Simulation summary

* SrPb2SnTe3S [Pm], under uniaxial strain of +2% in the [100] direction, other dimensions fixed: DFT (PBEsol) computed bandgap energy 0.76 eV
* Ba2Li2HfS5 [C2/m]: r2SCAN+rVV10 computed bandgap energy 1.42 eV
* CaVIrGe2 [I-4m2]: SevenNet-l3i5 (machine-learned potential) compression modulus 88 GPa
* Mo2W2S7Te [P3m1], under uniaxial strain of +1.6% in the [11-20] direction, other dimensions fixed: HSE06+D3 computed bandgap energy 0.77 eV
* LiLa2AgO2Se2 [P-4m2]: HSE06+BSE n at 589 nm including e–h interaction 2.667
* RuCu5 [P4/mmm]: DFT (PBEsol) compression modulus 192 GPa
* ditantalum boride [I4/mcm]: DFT-LDA computed bandgap energy 0.00 eV [experimental value: band gap = 0 eV (C16 (Al2Cu type), a metal, no gap)]
* HfInTe2 [R-3m]: PET-OMat-S (machine-learned potential) formation energy from the elements -0.53 eV/atom
* V7Ir [I4/mmm]: MACE-MPA-0 (machine-learned potential) volume 13.5 Å³ per atom
* Xe [Fm-3m]: HLE17 (remark: doubtful: the result may owe much to the strain of another method's geometry) CBM effective mass 0.52 m_0
* ScAg3As2O8 [C2/m], ε_biax = +1.6% in the (100) plane: MACE-MPA-0 (machine-learned potential) E(ε) − E(0) 2.312 meV per atom, avg. in-plane stress (+ = tension) 1.606 GPa
* LiNbO3-type magnesium titanium trioxide [R3c], under uniaxial strain of +2.25% in the [1-100] direction, other dimensions fixed: MGGAC computed minimum direct band gap 4.326 eV [experimental value: unstrained MgTiO3 (geikielite, R-3): band gap = 3.7 eV]
* C6F6 [P21/c]: PET-MAD-S 1.6+D3(BJ) (machine-learned potential) volume 12.0 Å³ per atom [experimental value: C6F6 (I41/a): volume = 12.62 Å³/atom (125 K, diffraction)]
* Pt3CuNiAl3 [I4mm]: mBEEF average DOS within approximately ±0.4 eV of the Fermi level 0.429 states/eV per atom
* SnO [Cmce]: HSE06+D3 CBM effective mass 0.31 m_0
* Zn4SSe2Te [Pmm2], at p = 2 GPa: DFT (PBEsol) volume 22.2 Å³ per atom